Computed values

In the lab, undoped MgSe (zinc blende, F-43m) shows a band gap of 4.05 eV (300 K). At the DFT (PBEsol) level, Al on the Mg site in zinc blende magnesium selenide (with 12.5% aluminum) shows a calculated widest gap near the Fermi level of 1.999 eV and a calculated gap between filled and empty levels of 0.000 eV.

Measurements on undoped Si3N4 (amorphous) find a band gap of 5.0 eV (stoichiometric). At the PBE0 level, Bi on the Si site in willemite-II silicon nitride (site fraction 1/12) (remark: doubtful: the moment doesn't fit the electron count, so bands are partly filled on this k-mesh) shows a calculated widest gap near the Fermi level of 1.751 eV, a calculated gap between filled and empty levels of 0.000 eV, a net spin moment of the cell of 0.743 μB and a largest spin moment on one atom of 0.116 μB.

At the DFT (PBE) level, neutral Li in an interstitial position in GeSb₂Se₂Te₂ (space group #160) (simulation box of 28 atoms) shows a calculated widest gap near the Fermi level of 0.296 eV and a calculated gap between filled and empty levels of 0.000 eV.

At the HSE06@PBE level, a neutral H vacancy in a sheet of Si3H (32-atom cell) (remark: doubtful) shows a calculated widest gap near the Fermi level of 0.972 eV.

According to hybrid DFT (HSE06), Sb on the Zn site in Mg₂O₃Zn (space group #164) (site fraction 1/6) has a calculated widest gap near the Fermi level of 2.133 eV and a calculated gap between filled and empty levels of 0.000 eV.

At the HSE06@PBE level, P on the O site (2-fold site) in BiNbO₈Si₂ (space group #119) (site fraction 1/24) shows a calculated widest gap near the Fermi level of 0.871 eV, a calculated gap between filled and empty levels of 0.802 eV, a net spin moment of the cell of 0.999 μB and a largest spin moment on one atom of 0.229 μB.

Experimentally, undoped SrTiO3 (perovskite, I4/mcm) has a band gap of 3.26 eV (single crystal, 3 K, optical absorption). At the DFT (PBEsol) level, a neutral Sr vacancy defect in tetragonal STO (space group #140) (simulation box of 40 atoms) shows a calculated widest gap near the Fermi level of 1.922 eV and a calculated gap between filled and empty levels of 0.000 eV.

According to DFT (r2SCAN), a neutral Lu vacancy in half-Heusler LuNiSb (space group F-43m) (24-atom cell) has a calculated widest gap near the Fermi level of 0.282 eV and a calculated gap between filled and empty levels of 0.000 eV.

As measured, Zn0.25Cd0.75O (alloy, Fm-3m) has an optical gap of 2.8 eV. At the hybrid DFT (HSE06) level, ordered Zn₀.₂₅Cd₀.₇₅O (space group #215) shows a calculated widest gap near the Fermi level of 1.212 eV and a calculated gap between filled and empty levels of 1.212 eV.

According to r²SCAN+D3(BJ), I on the Se site (next to 3 Hf) in HfSe₄Sn (space group #164) (site fraction 1/16) has a calculated widest gap near the Fermi level of 0.751 eV and a calculated gap between filled and empty levels of 0.000 eV.

Experimentally, ZnTe (F-43m) has a band gap of 2.26 eV. According to HSE06@PBE, zinc blende ZnTe has a calculated widest gap near the Fermi level of 1.985 eV and a calculated gap between filled and empty levels of 1.985 eV.

According to hybrid DFT (HSE06), Ca substituting for Ba (12-fold site) in Ba3SrNb2O9 (space group P-3m1) (1 in 6) has a calculated widest gap near the Fermi level of 4.385 eV and a calculated gap between filled and empty levels of 4.385 eV.